First-principles data

Crystal & Symmetry & System & Theory & Remark & Result & expt. \\
\hline
LuSF & R-3m & - & SevenNet-l3i5 (machine-learned potential) & - & V/N 18.4 Å3/atom & volume = 18.72 Å³/atom (diffraction) \\
Sn$_2$GeSi & P3m1 & at 1.5 GPa & PET-OMat-S (machine-learned potential) & - & V/N 28.2 Å3/atom & - \\
NaLiNb2O6 & R3 & +2% biaxial strain in the (0001) plane, other dimensions held & r²SCAN & - & electron effective mass 1.12 m0 & - \\
ZrTiSe4 & P-4m2 & at 1.5 GPa & PBEsol & doubtful & density of states within about 0.2 eV of the Fermi energy 0.135 states/eV per atom & - \\
BaAlSiH & P3m1 & - & LDA (VWN) & - & electron effective mass 0.28 m0 & - \\
Mn$_2$Ni$_4$ZnGe & C2/m & +1.2% uniaxial strain along [001] & PBEsol & - & magnetic moment per atom 1.00 μB per atom & - \\
Sr2HfRuO6 & P4/mcc & +1.2% biaxial strain in the (001) plane & PBE & doubtful & density of states within about 0.4 eV of the Fermi energy 0.278 states/eV per atom; degree of spin polarisation around E$_F$ -49.98 %; maximum site-projected spin moment 1.396 μB; strain energy 3.337 meV per atom & - \\
2H-SiGe & - & - & PW91 & - & V/N 22.1 Å3/atom & - \\
SrCaNb$_2$O$_6$ & P4/mmm & - & LDA & - & density of states within about 0.2 eV of the Fermi energy 0.236 states/eV per atom & - \\
LiCuO & I4/mmm & - & rigid-ion Morse (force field) & - & V/N 11.8 Å3/atom & volume = 11.50 Å³/atom (diffraction) \\
LuScO$_3$ & R3m & - & WC & - & theoretical band gap 3.07 eV & - \\
ZnSiN2 & P3m1 & -0.75% biaxial strain in the (0001) plane & LAK & - & strain energy 1.779 meV per atom; average in-plane normal stress (+ tensile, − compressive) -3.006 GPa & - \\